DFT results

SevenNet-l3i5 (machine-learned potential) predicts that BaTaAsO2 in P4/mmm (remark: without LO-TO splitting) has a top zone-centre optical mode of 340 cm^-1.
EAM (force field) predicts that orthorhombic Ta1 W6 in Fmmm (remark: without LO-TO splitting) has a top zone-centre optical mode of 231 cm^-1.
PET-OMat-S (machine-learned potential) gives orthorhombic Hf1 O8 Zr3 in Pmm2 (+1% biaxial strain in the (010) plane) (remark: without LO-TO splitting) a top zone-centre optical mode of 688 cm^-1.
PBEsol predicts that tetragonal Ga3 Ta1 in I4/mmm (-1% biaxial strain in the (001) plane) (remark: without LO-TO splitting) has a top zone-centre optical mode of 240 cm^-1.
PET-MAD-S 1.6 (machine-learned potential) gives orthorhombic Hg1 I1 Te2 in Pmma (remark: without LO-TO splitting) a top zone-centre optical mode of 191 cm^-1.
PBEsol gives trigonal Ni1 Sn2 Zn1 in P-3m1 (remark: without LO-TO splitting) a top zone-centre optical mode of 235 cm^-1.
LDA gives Mg4SeTe3 in P3m1 (-0.5% biaxial strain in the (0001) plane) (remark: without LO-TO splitting) a top zone-centre optical mode of 311 cm^-1.
PET-OMat-S (machine-learned potential) predicts that cubic Ag3 Fe1 in Pm-3m (on the lattice of AlAg3) (remark: without LO-TO splitting) has a top zone-centre optical mode of 161 cm^-1.
PBEsol predicts that GeSiO4 in Cmmm (+2% biaxial strain in the (001) plane) (remark: without LO-TO splitting) has a top zone-centre optical mode of 835 cm^-1.
PET-OMat-S (machine-learned potential) gives tetragonal Al2 Cu1 Ni1 in P4/mmm (+1% uniaxial strain along [001]) (remark: without LO-TO splitting) a top zone-centre optical mode of 340 cm^-1.
GFN1-xTB (tight binding) gives tetragonal Al2 As1 P1 in P-4m2 (+5.4% shear strain between [100] and [001]) (remark: without LO-TO splitting) a top zone-centre optical mode of 393 cm^-1.
MACE-MPA-0 (machine-learned potential) predicts that rhombohedral Al4 As2 P1 Sb1 in R3m (-0.5% uniaxial strain along [0001]) (remark: without LO-TO splitting) has a top zone-centre optical mode of 407 cm^-1.
Experimentally, unstrained CaSO4 (Cmcm) has a highest zone-centre phonon of 1160 cm⁻¹ (Raman). PBEsol predicts that anhydrite (calcium sulphate) (-1.5% biaxial strain in the (010) plane) (remark: without LO-TO splitting) has a top zone-centre optical mode of 1113 cm^-1.
PET-OMat-S (machine-learned potential) gives cubic Hf1 Zn1 in Pm-3m (remark: without LO-TO splitting) a top zone-centre optical mode of 159 cm^-1.
PBE predicts that tetragonal Hg2 P2 Pb1 in P-4m2 (remark: without LO-TO splitting) has a top zone-centre optical mode of 183 cm^-1.
In experiments on unstrained CsGeCl3 (R3m), the highest zone-centre phonon is 237 cm⁻¹ (powder, unpolarised Raman). PBE gives rhombohedral CsGeCl3 in R3m (+0.75% biaxial strain in the (0001) plane) (remark: without LO-TO splitting) a top zone-centre optical mode of 228 cm^-1.
PBEsol gives a sheet of AlCl3 (remark: without LO-TO splitting) a top zone-centre optical mode of 499 cm^-1.
When VO2 (low-temperature phase, P21/c) is measured, the highest zone-centre phonon is 710 cm⁻¹ (infrared-active, E perpendicular to a_m, infrared spectroscopy). PBE gives tetragonal rutile vanadium dioxide (remark: without LO-TO splitting) a top zone-centre optical mode of 662 cm^-1.
PET-OMat-S (machine-learned potential) gives hexagonal As6 Nb5 in P6_3/mcm (remark: without LO-TO splitting) a top zone-centre optical mode of 258 cm^-1.
LDA predicts that hexagonal Cl2 I1 K3 in P-6m2 (at 6 GPa) (remark: without LO-TO splitting) has a top zone-centre optical mode of 253 cm^-1.
In experiments on unstrained HfO2 (P21/c), the highest zone-centre phonon is 773 cm⁻¹ (Raman scattering). CHGNet 0.3.0+D3(BJ) (machine-learned potential) gives t-hafnia (-2% biaxial strain in the (110) plane) (remark: without LO-TO splitting) a top zone-centre optical mode of 689 cm^-1.
PET-MAD-S 1.6 (machine-learned potential) predicts that trigonal Si5 Sn1 in P3m1 (remark: without LO-TO splitting) has a top zone-centre optical mode of 494 cm^-1.
PBEsol gives GaAlSb2 in P3m1 (remark: without LO-TO splitting) a top zone-centre optical mode of 315 cm^-1.
PET-OMAD-S+D3(BJ) (machine-learned potential) gives Zn2NI in P3m1 (remark: without LO-TO splitting) a top zone-centre optical mode of 633 cm^-1.